formula; space group; system; theory; ΔH_f [eV per atom]; experiment
Y4Ta12O35S; P1; -; r2SCANh; -3.24; -
monoclinic CoGaAl2O6; Cm; -; DFT-r2SCAN; -2.46; -
tetragonal KGaTe2; I4/mcm; -; DFT-HSE06; -0.82; -
trigonal Pt2Te; P-3m1; -; r2SCAN+D4; -0.10; -
rhombohedral CaMg3O4; R-3m; -; DFT-r2SCAN; -2.96; -
trigonal Ba8Zr3Ta4O24; P-3m1; -; DFT-r2SCAN; -3.43; -
monoclinic ordered Sc2Se1.5S1.5; P21/m; -; r2SCAN+rVV10; -2.02; -
hexagonal YGa3; P63/mmc; -; DFT-r2SCAN; -0.58; -
orthorhombic LiCuSiS3; C2221; -; DFT-HSE06; -0.87; -
rhombohedral Li6PbCd2O6; R-3; -; DFT-r2SCAN; -1.62; -
double perovskite NaSm2IrO6; -; -; DFT-r2SCAN; -2.50; -
tetragonal BaY2SnOS; P4/nmm; -; r2SCAN+rVV10; -2.23; -
Tl2Cr3O12; Pbcn; -; r2SCAN+U; -1.38; -
GaAlTe3; Cc; -; r2SCAN+rVV10; -0.45; -
Cs2BaO2; R-3m; -; r2SCAN+rVV10; -1.84; -
orthorhombic ZrAl2; Imma; -; DFT-r2SCAN; -0.56; ZrAl2 (P63/mmc): formation enthalpy -169 kJ/mol (give or take 0.023, at 298 K, by solution calorimetry)
Ti2Au4N; P-3m1; no spin; DFT-r2SCAN; -0.72; -
rhombohedral AuV13Mo14O77; R3; -; r2SCAN+rVV10; -2.09; -
monoclinic CdPtO2(OH)2; C2/m; -; r2SCAN+rVV10; -1.00; -
cubic Ti8IrPt7Ge8; F-43m; -; DFT-r2SCAN; -0.95; -
tetragonal MoReSi4; P4/mmm; -; DFT-r2SCAN; -0.33; -
hexagonal RaSnO3; P63/mmc; -; DFT-r2SCAN; -2.36; -
rhombohedral Zr2WOs3; R-3m; -; DFT-r2SCAN; -0.38; -
LiY4GaSi2; I4/mcm; -; DFT-r2SCAN; -0.69; -